Calculated properties

At the PW91 level, the (010) surface of Ni2Cu3Al5 [Cm] (8.0 Å film) (remark: doubtful) shows a density of states N(E) averaged over approximately EF ± 0.2 eV of 0.440 states/eV per atom. According to LDA, Sc2AsP [P4/mmm] has a volume per atom of 18.5 Å³/atom. According to rSCAN, InGaBi2 [P-4m2] has a density of states N(E) averaged over approximately EF ± 0.4 eV of 0.314 states/eV per atom. According to LDA, MoGeSi [I4mm] has a density of states N(E) averaged over approximately EF ± 0.2 eV of 0.117 states/eV per atom, a G_VRH of 172.9 GPa, an E_VRH of 404.4 GPa, a c11 of 395.5 GPa, a c12 of 112.5 GPa and a c13 of 93.55 GPa. At the MACE-MPA-0 (machine-learned potential) level, Y3ScB8 [P6/mmm] shows a volume per atom of 11.5 Å³/atom. According to LDA, a Pt-on-Co substitution (PtCo) in CsCl-type cobalt monosilicide [Pm-3m] (doped with 6.25% platinum) has a density of states N(E) averaged over approximately EF ± 0.4 eV of 0.817 states/eV per atom, a spin polarisation near the Fermi level of -11.12 %, a total spin moment ms of the cell of 2.432 Bohr magnetons and a highest spin moment of any atom of 0.209 Bohr magnetons. At the PW91 level, the (110) surface of MnAu2Al [Fm-3m] (6.8 Å film) shows a vacuum work function of 4.40 eV. According to PBE, KMg2Zn2AsO3 [Amm2] (remark: doubtful) has a direction-averaged hole mass mh (harmonic mean) of 0.530 m₀. According to PBE+D3(BJ), a two-dimensional (2D) nanosheet of ScGaS3 [P3m1] (1 layer thick) has a cleavage energy Ecl of 0.45 J m-2. At the MACE-MPA-0 (machine-learned potential) level, MnFeCo6Pt2Ni6 [I-42m] shows a volume per atom of 11.8 Å³/atom. According to r2SCAN+rVV10, Sb4Se3S3 [P2/m] has a volume per atom of 25.8 Å³/atom. According to PBEsol, zinc tin antimonide (ZnSnSb2) [Fdd2] has a volume per atom of 31.1 Å³/atom. According to HSEsol, cubic dimagnesium germanide has a computed energy gap of 0.49 eV. Experimentally, it has a band gap of 0.54 eV (antifluorite, 298 K). According to r²SCAN, the (010) surface of Ga2AlPAs2 [Cm] (5.9 Å film) has a computed energy gap of 0.64 eV. According to PBEsol, YSc4N5 [R-3m] has a unit-cell edge length a of 3.219 Å and a c lattice constant of 39.42 Å. At the vdW-DF-cx level, a two-dimensional (2D) nanosheet of GeBi2Te4 [R-3m] (number of layers: 2) shows a cleavage energy Ecl of 0.35 J m-2. At the revTPSS level, the (111) vacancy-ordered double perovskite cesium hexachlorotellurate surface [Fm-3m] (18.1 Å thick) shows an ionization energy of 6.02 eV. According to LDA, a neutral Cu interstitial in SnGeS3Se [C2/m] (24-atom cell) has a largest host-atom relaxation distance of 0.196 Å. According to PBE+D3(BJ), NbSSe [R3m] has a density of states N(E) averaged over approximately EF ± 0.2 eV of 0.886 states/eV per atom and an average electron speed at the Fermi level of 2.316 10⁵ m/s. According to PBE, the (11-20) surface of Ca2N [R-3m] (5.4 Å film) has a density of states N(E) averaged over approximately EF ± 0.2 eV of 0.631 states/eV per atom. At the r²SCAN level, C15 CaAl2 [Fd-3m] shows a density of states N(E) averaged over approximately EF ± 0.4 eV of 0.465 states/eV per atom. According to rev-vdW-DF2, a neutral Te antisite on the Nb site (TeNb) in NbWTe4 [P-6m2] (24 atoms per supercell) has an average outward displacement of the defect's nearest neighbors of 0.273 Å and a largest host-atom relaxation distance of 0.611 Å. At the PBE level, InGa2AuSb4 [Pm] shows a volume per atom of 31.5 Å³/atom. According to r²SCAN, the neutral Ga vacancy (VGa) (site 2 of 2) in GaAlP2 [P1] (32 atoms per supercell) (remark: doubtful: the moment doesn't fit the electron count, so bands are partly filled on this k-mesh) has a total spin moment ms of the cell of 2.89 Bohr magnetons and a highest spin moment of any atom of 0.230 Bohr magnetons. According to PBE, the (11-20) Sn2SeTe surface [R-3m] (4.4 Å thick) has an E_vac − E_CBM of 3.68 eV. According to PBE, the (001) η-AuSn4 surface [Ccce] (13.1 Å thick) has a density of states N(E) averaged over approximately EF ± 0.2 eV of 0.525 states/eV per atom. At the r²SCAN level, a Cl-on-Te substitution (ClTe) (site 3 of 3) in tsumoite (bismuth monotelluride) (substitution level 1/18) shows a computed energy gap between occupied and unoccupied states of 0.000 eV. At the AM05 level, Mn2V2O7 [C2/m] shows a volume per atom of 12.1 Å³/atom. Experiment gives it a volume of 12.85 Å³/atom (diffraction). According to PBE, Al3GaN4 [P-43m] has a static relative permittivity of 9.1. According to optB88-vdW, a two-dimensional (2D) nanosheet of ferric oxychloride (FeOCl) [Pmmn] (1 layer thick) (remark: not the ground state) has a vacuum work function of 6.66 eV. According to PW91, neutral C in an interstitial position (C_i) in CuAl7 [P2/m] (32 atoms per supercell) has a density of states N(E) averaged over approximately EF ± 0.4 eV of 0.383 states/eV per atom. At the LDA level, RhNi4 [Immm] shows a density of states N(E) averaged over approximately EF ± 0.4 eV of 1.642 states/eV per atom, a spin polarisation near the Fermi level of -34.04 % and a highest spin moment of any atom of 0.651 Bohr magnetons.